compound	space group	system	measured	theory	remark	result
GaP	-	(1 1 0) facet, d_slab = 3.9 Å	electron affinity 3.45 eV (single crystal, (110) face, cleaved surface, approximate preliminary value, photoemission)	PBE+D3(BJ)	-	electron affinity χ 3.58 eV
HfTaC2	R-3m	-	-	SevenNet-0 (machine-learned potential)	-	volume 11.8 Å^3/atom
Ta2CN	Pmma	hydrogen incorporated on the nitrogen sublattice (H_{N}), 1 out of 8	-	r2SCAN	-	electronic DOS in a window of about ±0.4 eV centered on the Fermi energy 0.448 states/eV per atom
BiCuSeO	P4/nmm	neutral selenium vacancy (V_{Se}), 32-atom host supercell	-	PBE	-	average outward relaxation of the first-neighbor shell around the defect -0.289 Å; maximum host-atom displacement 0.291 Å
Na3BiSe4	I-43m	neutral bismuth vacancy (V_{Bi}), 32-atom host supercell	-	LDA	doubtful	net spin magnetisation per cell 0.000 Bohr magnetons; largest on-site spin moment 0.000 Bohr magnetons
Cu3Sn	P63/mmc	neutral hydrogen interstitial defect (H_{i}), 24-atom host supercell	-	LDA	-	electronic DOS in a window of about ±0.4 eV centered on the Fermi energy 0.261 states/eV per atom
ordered Ge0.125Si0.875	P-43m	neutral lithium interstitial defect (Li_{i}), 32-atom host supercell	-	PBEsol	-	maximum host-atom displacement 0.085 Å
SnGe3	P63mc	P substituting for Ge (next to 3 Ge and 1 Sn), 1 in 24	-	B3LYP	doubtful	net spin magnetisation per cell 0.005 Bohr magnetons; largest on-site spin moment 0.000 Bohr magnetons
MoVS4	P-6m2	-	-	r2SCAN+D3(BJ)	-	electronic DOS in a window of about ±0.4 eV centered on the Fermi energy 0.156 states/eV per atom; spin polarization near the Fermi level -36.30 %; largest on-site spin moment 0.851 Bohr magnetons
Hf4ZnSi	I422	(1 0 0) facet, d_slab = 13.2 Å	-	PBE	-	electronic DOS in a window of about ±0.2 eV centered on the Fermi energy 0.903 states/eV per atom
ordered InTe0.5Se0.5	Pmn21	freestanding sheet, 2-layer	-	LDA	-	direction-averaged hole mass mh (harmonic mean) 1.865 mₑ
ordered Bi2Se1.5Te1.5	Cm	silicon incorporated on the bismuth sublattice (Si_{Bi}) (site 3 of 4), 1 out of 12	-	HSE06	doubtful	net spin magnetisation per cell 0.500 Bohr magnetons; largest on-site spin moment 0.097 Bohr magnetons
iron pyrite (FeS2)	-	-	-	SCAN	-	calculated max. energy gap near EF 0.849 eV; calculated energy gap between occupied and unoccupied states 0.849 eV
In2Al3P4As	Imm2	(100) surface, 6.0 Å film	-	HSE06@PBE	-	calculated Eg 1.13 eV
Cs2RbI3	I4/mmm	-	-	PET-MAD-S 1.6 (machine-learned potential)	-	volume 56.0 Å^3/atom
GeSc2SeTe3	Imm2	-	-	BLYP	doubtful: it includes the strain energy of another functional's geometry	ΔHf -0.91 eV atom⁻¹
Co3GaSnS2	R-3m	-	-	PBEsol	-	calculated energy gap between occupied and unoccupied states 0.000 eV
cubic VC	-	(0 0 1) facet, d_slab = 16.6 Å	VC (Fm-3m): mean surface energy 1.35 J/m²	SevenNet-l3i5 (machine-learned potential)	-	surface energy per unit area 1.48 J/m2
SnGeO4	Cmmm	neutral Sn vacancy, 24-atom cell	-	PBE	-	net spin magnetisation per cell 3.926 Bohr magnetons; largest on-site spin moment 0.668 Bohr magnetons
SiO2	P21	-	SiO2 (P3221): volume 12.56 Å³/atom (diffraction)	PET-OMAD-S (machine-learned potential)	-	volume 15.3 Å^3/atom
TaVSn2S6TeSe	P3m1	-	-	rVV10	-	electronic DOS in a window of about ±0.4 eV centered on the Fermi energy 0.399 states/eV per atom; spin polarization near the Fermi level 38.85 %; largest on-site spin moment 1.153 Bohr magnetons
Janus PtSSe	P3m1	-	-	PBE+D3(BJ)	-	volume 18.3 Å^3/atom
Pt3TeSe5	P31m	iron incorporated on the platinum sublattice (Fe_{Pt}), 1 out of 9	-	PBE	-	electronic DOS in a window of about ±0.4 eV centered on the Fermi energy 0.380 states/eV per atom
pyrite-type NiS2	Pa-3	(001) surface, 5.5 Å film	-	LDA	-	work function 5.32 eV
ordered LaAl0.5Ga0.5O3	C2/m	-	-	MACE-MPA-0 (machine-learned potential)	-	ΔHf -3.15 eV atom⁻¹
CaZnSnSe4	Aem2	-	-	PET-MAD-S 1.6 (machine-learned potential)	-	ΔHf -0.99 eV atom⁻¹
θ-Al2O3	C2/m	-	band gap 7.4 eV (θ)	r2SCAN	-	calculated max. energy gap near EF 5.551 eV; calculated energy gap between occupied and unoccupied states 5.551 eV
LiPd2Sn	Fm-3m	platinum incorporated on the palladium sublattice (Pt_{Pd}), 1 out of 16	-	PBEsol	-	electronic DOS in a window of about ±0.4 eV centered on the Fermi energy 0.412 states/eV per atom
ordered In0.25Ga0.25Al0.5P	Pm	-	-	rSCAN	doubtful: it includes the strain energy of another functional's geometry	ΔHf -0.60 eV atom⁻¹
Zr2TiSnS8	C2/m	neutral S vacancy (next to 1 Sn and 2 Zr), 24-atom cell, from the pure elements	-	PBE	-	energy of formation 1.08 eV
ZrO2	-	(010) film, about 8 Å thick, with Hf for the outermost Zr	-	PBEsol	-	IP 3.88 eV
Sc2In2AlN5	Imm2	-	-	PBE	-	calculated Eg 1.49 eV